First-principles data

According to DFT (PBE), Ti2TaNbC4 [P4/mmm] (on the lattice of Hf2TaNbC4) has a density of states within about 0.2 eV of the Fermi energy of 0.344 states/eV per atom. At the WC level, delta′-LiAl3 [Pm-3m] (on the lattice of ScAl3) shows a density of states within about 0.2 eV of the Fermi energy of 0.333 states/eV per atom and an avg. Fermi velocity v$_{F}$ of 11.53 10⁵ m/s. According to PBE+SOC, AgMo$_{3}$ [Pm-3m] has a density of states within about 0.2 eV of the Fermi energy of 0.642 states/eV per atom and an avg. Fermi velocity v$_{F}$ of 6.045 10⁵ m/s. At the WC level, Hf2CSn MAX phase [P63/mmc] shows a density of states within about 0.2 eV of the Fermi energy of 0.373 states/eV per atom. According to DFT-LDA, SbGaP$_{2}$ [R3m] has a density of states within about 0.2 eV of the Fermi energy of 0.161 states/eV per atom and an avg. Fermi velocity v$_{F}$ of 4.780 10⁵ m/s. According to SCAN, In$_{3}$BSb$_{4}$ [P-43m] has a density of states within about 0.2 eV of the Fermi energy of 0.076 states/eV per atom. When Pt (Fm-3m) is measured, the plasma energy is 5.15 eV (Drude fit by eye to infrared optical constants). According to DFT-LDA, face-centered cubic Pt has a density of states within about 0.2 eV of the Fermi energy of 1.765 states/eV per atom, an avg. Fermi velocity v$_{F}$ of 4.387 10⁵ m/s, a direction-averaged ω$_{p}$ of 8.906 eV and an orientation-averaged ρλ product of 3.440 10⁻¹⁶ Ω m². At the DFT (PBEsol) level, CsCl-type GaRu shows a density of states within about 0.2 eV of the Fermi energy of 0.888 states/eV per atom, an avg. Fermi velocity v$_{F}$ of 4.823 10⁵ m/s, a direction-averaged ω$_{p}$ of 7.538 eV and an orientation-averaged ρλ product of 5.700 10⁻¹⁶ Ω m². In experiments on unstrained K (Im-3m), the plasma energy is 3.9 eV. According to DFT (PBEsol), body-centered cubic K (-0.8% equibiaxial strain in (110)) has a density of states within about 0.2 eV of the Fermi energy of 0.733 states/eV per atom, an avg. Fermi velocity v$_{F}$ of 8.360 10⁵ m/s, a direction-averaged ω$_{p}$ of 4.235 eV, an orientation-averaged ρλ product of 21.72 10⁻¹⁶ Ω m², a strain energy E$_{s}$ of 0.150 meV/atom and a mean biaxial stress (tension positive) of -0.052 GPa. According to DFT (PBEsol), ordered WGe$_{0.5}$Si$_{0.5}$ [P-6m2] has a density of states within about 0.2 eV of the Fermi energy of 0.326 states/eV per atom, an avg. Fermi velocity v$_{F}$ of 4.553 10⁵ m/s, a shear modulus (VRH average) of 116.4 GPa, an E$_{Hill}$ of 297.7 GPa, a stiffness matrix element C11 of 298.5 GPa and a stiffness matrix element C12 of 139.9 GPa. According to WC, Ti$_{4}$CN$_{2}$ [I4/mmm] (keeping the Hf$_{4}$CN$_{2}$ lattice) has a density of states within about 0.2 eV of the Fermi energy of 0.736 states/eV per atom. According to r2SCAN meta-GGA, AlCu$_{2}$Ru [Fm-3m] has a density of states within about 0.2 eV of the Fermi energy of 0.592 states/eV per atom, an avg. Fermi velocity v$_{F}$ of 3.960 10⁵ m/s, a direction-averaged ω$_{p}$ of 4.896 eV and an orientation-averaged ρλ product of 9.773 10⁻¹⁶ Ω m².